We ran HSE on Ti₄Pt₄Si₃Ge (No. 215) and found that its calculated electronic band gap is 1.7 eV.

We ran HISS on Ca₃MgO (No. 221) and found that its calculated electronic band gap is 0.0 eV.

When PbCd5Te5S (R3) is calculated with PBE0, the calculated electronic band gap is 1.4 eV.

We ran WC on ScAlN₂ (No. 160) (+1% uniaxial deformation along [0001]) and found that its calculated electronic band gap is 3.0 eV.

When NiAgIn₄ (No. 123) (under an applied pressure of 6 GPa) is calculated with HSE, the calculated electronic band gap is 0.0 eV.

We ran GGA-PBEsol on ZnZrO3 (R-3) and found that its calculated electronic band gap is 4.0 eV.

When BaCu₂O₂ (No. 141) is calculated with B3LYP, the calculated electronic band gap is 3.2 eV.

We ran HISS on Ba3Zn2O5 (Immm) and found that its calculated electronic band gap is 1.9 eV.

We ran HSE on CdHg₅S₂Te₄ (No. 156) and found that its calculated electronic band gap is 0.0 eV.

We ran OFR2 on TiNi₂ (No. 227) and found that its calculated electronic band gap is 0.0 eV.

We ran HSE on CaCo2SiPb (I4mm) and found that its calculated electronic band gap is 0.0 eV.

When In₃Al₂AsSb₄ (No. 160) ((101̄0) in-plane biaxial strain of +1%) is calculated with optB88-vdW, the calculated electronic band gap is 0.0 eV.

When Zr₄Zn₃AgIn₄ (No. 44) is calculated with GGA-PBEsol, the calculated electronic band gap is 0.0 eV.

We ran HISS on Ti₃NbC₂N₂ (No. 65) and found that its calculated electronic band gap is 0.0 eV.

When ZnAlAsSe (No. 160) ((0001) in-plane biaxial strain of -1.5%) is calculated with B3LYP, the calculated electronic band gap is 2.8 eV.

When BaAu₃ (No. 166) is calculated with HSE, the calculated electronic band gap is 0.0 eV.

We ran AM05 on elemental silicon (No. 12) ((001) in-plane biaxial strain of +3%) (remark: doubtful: the gap is so narrow that the bands may be crossed or inverted) and found that its calculated electronic band gap is 0.0 eV. Measurements on unstrained Si (α) find a band gap of 1.1 eV.

When In₄NPAs₂ (No. 82) is calculated with GGA-PBEsol, the calculated electronic band gap is 0.0 eV.

When ZrTa₂SiC₂ (No. 186) (in the ZrTa₂AlC₂ lattice) is calculated with HSE, the calculated electronic band gap is 0.0 eV.

We ran SCAN+rVV10 on 1T-platinum disulphide (under an applied pressure of 1.5 GPa) and found that its calculated electronic band gap is 0.7 eV. Experiment gives PtS2 (P-3m1) at ambient pressure a band gap of 0.95 eV.

When tetragonal germanium monophosphide is calculated with HSE, the calculated electronic band gap is 0.0 eV. Experiment gives GeP (C2/m) a band gap of 0.9 eV.

We ran r2SCAN+SOC on CsAgAsCl₆ (No. 5) and found that its calculated electronic band gap is 0.0 eV.

When Sn₂TaSe₄Te₂ (No. 156) is calculated with LDA, the calculated electronic band gap is 0.0 eV.

We ran MGGAC on columbium (No. 70) ((010) in-plane biaxial strain of -0.75%) and found that its calculated electronic band gap is 0.0 eV. Experimentally, unstrained Nb (Im-3m) has a band gap of 0 eV (a metal, no gap).

We ran GGA-PBEsol on RaSe₂ (No. 15) (in the RaS₂ lattice) and found that its calculated electronic band gap is 0.5 eV.

We ran HSE on CsKNa₂Te₂ (No. 99) and found that its calculated electronic band gap is 2.7 eV.

When In4PAs2Sb (P-4m2) is calculated with r2SCAN+D3(BJ) (remark: doubtful: the gap is so narrow that the bands may be crossed or inverted), the calculated electronic band gap is 0.1 eV.

When Ag3SO4F (P-43m) (-2% uniaxial strain along [110]) is calculated with DD-RSH-CAM, the calculated electronic band gap is 4.8 eV.

When VWP₂ (No. 44) is calculated with HSE, the calculated electronic band gap is 0.0 eV.

We ran HSE12 on K₃ScCl₆ (No. 148) and found that its calculated electronic band gap is 6.4 eV.

When AlInSi2S6 (Cm) (+2.4% uniaxial strain along [100]) is calculated with HISS, the calculated electronic band gap is 2.3 eV.

When Ba₂SSe (No. 160) (in the Sr₂SSe lattice) is calculated with LC-ωPBE, the calculated electronic band gap is 7.4 eV.